{"formula": "tetragonal Pt₅AgTa₂", "sg": "P4/mmm, tetragonal", "xc": "SevenNet-0 (machine-learned potential)", "incompressibility [GPa]": 251}
{"formula": "monoclinic In₂Si₂Te₃S₃", "sg": "Cm, monoclinic", "xc": "SevenNet-l3i5+D3(BJ) (machine-learned potential)", "incompressibility [GPa]": 28}
{"formula": "LuY2Cu", "sg": "P4/mmm", "xc": "DFT-PBEsol", "incompressibility [GPa]": 53}
{"formula": "monoclinic CdAg₂SiSe₂Te₂", "sg": "C2, monoclinic", "xc": "DFT-PBEsol", "incompressibility [GPa]": 49}
{"formula": "orthorhombic GaHg₂AgSe₂S₂", "sg": "Fmm2, orthorhombic", "xc": "DFT-PBEsol", "incompressibility [GPa]": 60}
{"formula": "orthorhombic AgBa₂O₃", "sg": "Immm, orthorhombic", "xc": "DFT-PBEsol", "incompressibility [GPa]": 88}
{"formula": "La3As2Te", "sg": "Immm", "xc": "SevenNet-0 (machine-learned potential)", "incompressibility [GPa]": 61}
{"formula": "Hf2Zr3Zn", "sg": "P4/mmm", "xc": "PET-OMat-S (machine-learned potential)", "incompressibility [GPa]": 90}
{"formula": "Hf3NbC2N2", "sg": "P4/mmm", "xc": "PET-OMat-S (machine-learned potential)", "incompressibility [GPa]": 256}
{"formula": "trigonal AgYSe₂", "sg": "P3m1, trigonal", "xc": "PET-OMAD-S (machine-learned potential)", "incompressibility [GPa]": 60}
{"formula": "triclinic BiMgSbF₁₂", "sg": "P1, triclinic", "xc": "PET-MAD-S 1.6+D3(BJ) (machine-learned potential)", "incompressibility [GPa]": 25}
{"formula": "orthorhombic MoTi₃C₂N₂", "sg": "Cmmm, orthorhombic", "xc": "GFN1-xTB (tight binding)", "incompressibility [GPa]": 227}
{"formula": "orthorhombic AlCuW", "sg": "Imma, orthorhombic", "xc": "MACE-MPA-0 (machine-learned potential)", "incompressibility [GPa]": 216}
{"formula": "Ag2SnTe3", "sg": "Imm2", "xc": "PET-OMat-S (machine-learned potential)", "incompressibility [GPa]": 36}
{"formula": "CuAu-type copper gallium selenide", "xc": "PET-OMAD-S (machine-learned potential)", "incompressibility [GPa]": 67, "expt.": "CuGaSe2 (chalcopyrite, I-42d): bulk modulus 71 GPa"}
{"formula": "tetragonal NiCaPN", "sg": "P4/nmm, tetragonal", "xc": "DFT-PBEsol", "incompressibility [GPa]": 131}
{"formula": "trigonal Sc₂O₂Se", "sg": "P3̄m1, trigonal", "xc": "DFT-PBEsol", "incompressibility [GPa]": 137}
{"formula": "cubic EuAgMgCa", "sg": "F4̄3m, cubic", "xc": "DFT-HSE06", "remark": "not the ground state", "incompressibility [GPa]": 24}
{"formula": "monoclinic ZnLiCsS₂", "sg": "C2/c, monoclinic", "xc": "DFT-PBEsol", "incompressibility [GPa]": 36}
{"formula": "SrCaMo2O8", "sg": "I-4", "xc": "DFT-PBEsol", "incompressibility [GPa]": 76}
{"formula": "BeMgZn2Te4", "sg": "P-42m", "xc": "PBEsol+U+D3(BJ)-ATM", "incompressibility [GPa]": 52}
{"formula": "monoclinic C₃BrN", "sg": "P2₁/m, monoclinic", "xc": "PBEsol+D3", "incompressibility [GPa]": 23}
{"formula": "MnFe2Al3", "sg": "P4/mmm", "xc": "PET-OMat-S (machine-learned potential)", "incompressibility [GPa]": 155}
{"formula": "CuAu-ordered copper indium telluride", "xc": "DFT-r2SCAN", "incompressibility [GPa]": 49, "expt.": "CuInTe2 (I-42d): bulk modulus 45 GPa (at room temperature)"}